First-principles data

| formula | space group | case | functional | remark | atomic volume [Å³/atom] | measured |
|---|---|---|---|---|---|---|
| Ni$_3$Ag$_5$ | Cmmm | collinear AFM, moments changing sign from one (100) plane to the next | GGA-PBEsol | - | 14 | - |
| ZrTiTa$_2$Si$_4$Ge$_4$ | Pmm2 | - | GGA-PBEsol | - | 16 | - |
| SnPt$_3$Te$_8$ | P2/m | - | MACE-MPA-0 (machine-learned potential) | - | 27 | - |
| Ti$_2$W$_5$ | Fmmm | (001) biaxial strain, ε = -1.5% | GGA-PBEsol | - | 15 | - |
| Ba2NiAg3Si2 | P3m1 | at 2 GPa | PET-OMat-S (machine-learned potential) | - | 23 | - |
| ordered In$_{0.5}$Ga$_{0.5}$P | P3m1 | - | GGA-PBEsol | - | 23 | - |
| HfZrMo$_4$O$_{16}$ | C2 | (001) biaxial strain, ε = +1% | GGA-PBEsol | - | 13 | - |
| Li2SiTe3 | Imm2 | - | HSE | - | 29 | - |
| Fr$_3$YLu$_2$S$_6$ | C2/m | under 1 GPa pressure | r²SCAN | - | 28 | - |
| LaIrSbO$_6$ | P$\bar{3}$1m | - | GGA-PBEsol | - | 14 | - |
| Au$_5$Cu$_3$ | I4mm | under 8 GPa pressure | HSE03 | - | 15 | - |
| orthorhombic magnesium silicon nitride | - | - | LAK | - | 11 | - |
| Li6Bi2SC4O16 | Fd-3 | - | r²SCAN | - | 11 | - |
| rocksalt sodium chloride | - | - | vdW-DF2 | - | 23 | volume 22.43 Å³/atom (298 K, diffraction) |
| AgCuZnSnTe$_4$ | Aem2 | - | PET-OMAD-S (machine-learned potential) | - | 30 | - |
| Ni$_2$CuSn | P4/mmm | - | OFR2 | - | 13 | Ni2CuSn (Fm-3m): volume 13.05 Å³/atom (diffraction) |
| C14H8ClNO2 | P212121 | - | SCAN+rVV10 | doubtful: the cell isn't fully relaxed | 10 | volume 10.99 Å³/atom (294 K, diffraction) |
| Ag$_2$S$_3$ | Fdd2 | - | DFT-LDA | doubtful: it relaxed to a cell whose proportions differ from the given one's by over 8% | 20 | - |
| C$_{10}$H$_8$N$_2$ | P2$_1$/c | - | r2SCAN+rVV10 | - | 10 | volume 10.67 Å³/atom (100 K, diffraction) |
| WZnAl$_2$ | I4/mmm | - | GGA-PBEsol | - | 14 | - |
| La$_2$Pd$_3$Au$_4$ | Fmmm | (100) biaxial strain, ε = -2% | PET-OMat-S (machine-learned potential) | - | 20 | - |
| Cd$_7$Al | Fm$\bar{3}$m | - | r²SCAN | - | 21 | - |
| ZrPt6Ag | Cmmm | P4/mmm order | SevenNet-l3i5 (machine-learned potential) | - | 16 | - |
| Pt$_2$Ag | Cmcm | - | r²SCAN | - | 16 | - |
| C$_{12}$H$_{10}$Se$_2$ | P2$_1$/c | - | r2SCAN+D4 | - | 12 | - |
| Ag$_2$HgSiSTe$_3$ | Cm | - | revPBE0 | - | 31 | - |
| Pt$_3$TiTeSe$_7$ | Cm | - | rev-vdW-DF2 | - | 22 | - |
| Ni$_3$HgAlGa | Pmmm | (001) biaxial strain, ε = -1% | r²SCAN | - | 13 | - |
| ZrSHCl | R3m | - | r2SCAN+D3(BJ) | - | 17 | - |
| RuAl$_3$ | P6$_3$/mmc | - | DFT-LDA | - | 15 | - |
| InAl$_5$P$_3$Sb$_3$ | P3m1 | (0001) biaxial strain, ε = +1.6% | r²SCAN | - | 26 | - |
| KPrCdSe$_3$ | Cmcm | - | MACE-MPA-0 (machine-learned potential) | - | 31 | - |